Computed values

Task: estimate the DFT (PBEsol) result for neutral $\mathrm{v_{Mg}}$ in MgZnO$_{2}$ (space group I4$_{1}$/amd) (32 atoms per supercell, pure elements as reference).
Answer: formation energy E$_{f}$ 7.18 eV

Q: What does DFT (PBE) give for the (110) InAl$_{3}$ surface (space group Pmmm) (7.2 Å thick film)?
A: The surface energy γ is 0.53 J/m2.

Q: What does DFT (r2SCAN) give for the (010) HfTa$_{2}$Nb$_{2}$C$_{5}$ surface (space group Imm2) (9.0 Å thick film)?
A: The surface energy γ is 1.61 J/m2.

When NaH (Fm-3m) is measured, the refractive index is 1.47 (at 589 nm, 298 K).
Q: What does DFT (PBEsol) give for NaH (space group Fm-3m)?
A: The mean electronic dielectric constant ε$_{∞}$ is 3.245, the orientationally averaged refractive index in the long-wavelength limit is 1.801 and the birefringence Δn (n$_{e}$ − n$_{o}$) is 0.000.

Task: estimate the DFT (PBEsol) result for $\mathrm{Al_{Ni}}$ in L10 CuNi (space group P4/mmm) (1 out of 16) (remark: doubtful).
Answer: DOS near E$_{F}$ (about ±0.4 eV) 0.974 states/eV per atom

Q: What does rVV10 give for CrWB$_{2}$ (space group Amm2)?
A: The DOS near E$_{F}$ (about ±0.2 eV) is 0.549 states/eV per atom and the average band velocity magnitude at E$_{F}$ is 4.280 10⁵ m/s.

Task: estimate the PET-OMat-S+D3(BJ) (machine-learned potential) result for the (10-10) Zn$_{2}$SSe surface (space group P6$_{3}$mc) (3.4 Å thick film).
Answer: surface energy γ 0.47 J/m2

Q: What does DFT (PBE) give for $\mathrm{N_{O}}$ in Ba$_{2}$LaSbO$_{6}$ (space group R-3) (1 out of 24)?
A: The cell length a is 6.198 Å, the lattice constant c is 14.98 Å, the mean dopant–nearest-neighbour distance is 2.060 Å and the per-atom volume change ΔV/V$_{0}$ is 0.517 %.

Task: estimate the PBE+D3(BJ) result for $\mathrm{Bi_{Se}}$ in Pt$_{3}$S$_{2}$Se$_{4}$ (space group C2/m) (1 out of 12).
Answer: computed HOMO-LUMO energy gap ΔE$_{HL}$ 0.000 eV

Task: estimate the PW91 result for the (10-10) Al$_{2}$InGa$_{3}$Sb$_{6}$ surface (space group P31m) (6.6 Å thick film).
Answer: electron affinity 4.30 eV

When Li2TiF6 (P42/mnm) is measured, the volume is 10.64 Å³/atom (diffraction).
Q: What does DFT (r2SCAN) give for Li2TiF6 (space group P42/mnm)?
A: The atomic volume is 10.5 Å³ per atom.

Task: estimate the DFT (PBEsol) result for CdHg$_{4}$ZnSe$_{6}$ (space group Cm).
Answer: shortest nearest-neighbor distance 2.461 Å

Task: estimate the DFT (PBEsol) result for $\mathrm{Zn_{Si}}$ (next to 1 Nb, 5 Pt and 2 Si) in NbPt$_{2}$Si$_{3}$ (space group Pmc2$_{1}$) (1 out of 12).
Answer: cell length a 3.544 Å, length of lattice vector b 9.351 Å, lattice constant c 5.491 Å, average nearest-neighbor distance at the 8-coordinate dopant site 2.658 Å and per-atom volume change ΔV/V$_{0}$ 0.565 %

Experimentally, CdAl2O4 (Fd-3m) has a formation enthalpy of -1917 kJ/mol (298 K, Kubaschewski's thermochemical tables).
Task: estimate the SCAN result for spinel cadmium aluminum oxide (space group Fd-3m) (remark: doubtful: it includes the strain energy of another functional's geometry).
Answer: ΔE$_{f}$ -2.77 eV atom⁻¹

Q: What does PET-OMat-S (machine-learned potential) give for $\mathrm{Pd_{Co}}$ in full-Heusler TiCo$_{2}$Sn (1 out of 16)?
A: The energy of substitution is 0.09 eV.

Task: estimate the r2SCAN+rVV10 result for $\mathrm{Mn_{Ag}}$ in silver monoiodide (space group F-43m) (1 out of 16) (remark: doubtful: the moment doesn't fit the electron count, so bands are partly filled on this k-mesh).
Answer: total magnetization of the cell 4.25 μ_B and maximum local spin moment 4.011 μ_B

Q: What does DFT (PBEsol) give for P substituting for As in InGa2AsSb2 (space group P3m1) (1 in 4)?
A: The DOS near E$_{F}$ (about ±0.4 eV) is 0.102 states/eV per atom.

Q: What does DFT (PBE) give for InGaN$_{2}$ (space group R3m)?
A: The cell length a is 3.392 Å and the lattice constant c is 16.73 Å.

Task: estimate the DFT (PBEsol) result for InLiO (space group P4/mmm).
Answer: cell length a 2.982 Å and lattice constant c 4.447 Å

Q: What does DFT (PBEsol) give for Mg$_{2}$SnGe$_{5}$O$_{8}$ (space group Pm)?
A: The crystallographic density D$_{x}$ is 5.093 g cm⁻³, the average distance from each atom to its closest neighbor is 1.968 Å, the cell length a is 4.250 Å, the length of lattice vector b is 3.993 Å, the lattice constant c is 12.79 Å and the cell angle beta (conventional cell) is 98.49 °.

Measurements on undoped Ag3AsS3 (R3c) find an optical gap of 2.01 eV (with the transitions taken as indirect, at an unstated temperature, from a Tauc plot).
Task: estimate the DFT (LDA) result for $\mathrm{Si_{As}}$ in silver orthothioarsenite (space group R3c) (1 out of 4) (remark: doubtful: the moment doesn't fit the electron count, so bands are partly filled on this k-mesh).
Answer: computed largest eigenvalue gap in the neighborhood of the Fermi level 0.566 eV and computed HOMO-LUMO energy gap ΔE$_{HL}$ 0.000 eV

Q: What does DFT (PBEsol) give for SnSi$_{2}$O$_{6}$ (space group C2)?
A: The cell length a is 9.199 Å, the length of lattice vector b is 4.871 Å and the lattice constant c is 5.688 Å.

In experiments on LiTaO3 (R3c), the volume is 10.56 Å³/atom (diffraction).
Task: estimate the DFT (PBE) result for ferroelectric lithium metatantalate.
Answer: atomic volume 10.8 Å³ per atom

Task: estimate the PET-MAD-S 1.6 (machine-learned potential) result for Sn2GeSi21 (space group Cmm2).
Answer: Voigt–Reuss–Hill shear modulus 39.45 GPa, E$_{Hill}$ 100.8 GPa, largest normal-mode wavenumber at the simulation cell's Brillouin-zone center 502.3 cm^-1, E$_{mix}$ (ref. GeSi$_{7}$ and SnSi$_{7}$, both Cmm2) 3.402 meV per atom, Poisson's ratio ν$_{H}$ in the Hill approximation 0.277 and theoretical Vickers hardness (H$_{v}$, empirical model) 5.957 GPa

Q: What does DFT (PBEsol) give for a (110)-oriented slab of boron antimonide (approximately 8 Å thick)?
A: The electron affinity is 4.64 eV.

Task: estimate the DFT (r2SCAN) result for neutral $\mathrm{Sr_{i}}$ in LiSrN (space group P4$_{2}$/mmc) (24 atoms per supercell).
Answer: maximum local spin moment 0.000 μ_B

Task: estimate the DFT (r2SCAN) result for C substituting for N (next to 6 Ti) in ZrTi3Nb2N6 (space group P4/mmm) (16.7% C).
Answer: cell length a 3.102 Å, lattice constant c 13.10 Å, average nearest-neighbor distance at the 6-coordinate dopant site 2.161 Å and per-atom volume change ΔV/V$_{0}$ 0.822 %

Q: What does HSE06@PBE give for SbPbAsO$_{6}$ (space group P312)?
A: The computed smallest direct gap is 3.827 eV.

Task: estimate the DFT (r2SCAN) result for Al$_{5}$Sb$_{2}$As$_{3}$ (space group Cm).
Answer: hole eff. mass (directional harmonic avg.) 0.327 m_e

Q: What does DFT (PBE) give for the (010) surface of LaCu2InO4 (space group C2/m) (5.5 Å film)?
A: The IP is 3.93 eV.

Q: What does DFT (PBEsol) give for the (001) surface plane of lautite (CuAsS) (space group Pnma) (10.7 Å thick film)?
A: The surface energy γ is 1.07 J/m2.

Q: What does rSCAN give for a two-dimensional crystal of chromium silicon tritelluride (remark: doubtful: the k-points may have missed a band edge, or a crossing of bands)?
A: The electron affinity is 4.42 eV.